GGA-PBEsol run on tetragonal Cr1 Mg1 Si1 [P4/nmm] finished: volume = 15 Å³ per atom
r2SCAN+rVV10 run on orthorhombic La1 Sb1 Si1 Zn1 [Cmm2] finished: volume = 24 Å³ per atom
r2SCAN meta-GGA run on monoclinic Li2 N5 Ti2 V1 [P2_1/c] finished: volume = 11 Å³ per atom
r2SCAN+U run on NaV(PO4)F [Pna21] finished: volume = 13 Å³ per atom
r2SCAN+rVV10 run on Bi2ZrSnS6 [P21/m] finished: volume = 23 Å³ per atom
r2SCAN meta-GGA run on NaYMgWO6 [P21] finished: volume = 11 Å³ per atom
r2SCAN+rVV10 run on ZnFeAuSe3 [P21] finished: volume = 23 Å³ per atom
r2SCAN meta-GGA run on orthorhombic In2 Pb1 S4 [Pnma] finished: volume = 23 Å³ per atom; vs observed: volume 22.13 Å³/atom (diffraction)
r2SCAN meta-GGA run on orthorhombic Fe1 Si3 [Cmmm] finished: volume = 13 Å³ per atom
r2SCAN+rVV10 run on monoclinic Mg1 O4 Sn1 Zr1 [C2/m] finished: volume = 14 Å³ per atom
r2SCAN+rVV10 run on orthorhombic Fe2 S7 Zr1 [Amm2] finished: volume = 22 Å³ per atom
r2SCAN meta-GGA run on hexagonal In1 N3 Ti3 [P6_3/mmc] finished: volume = 11 Å³ per atom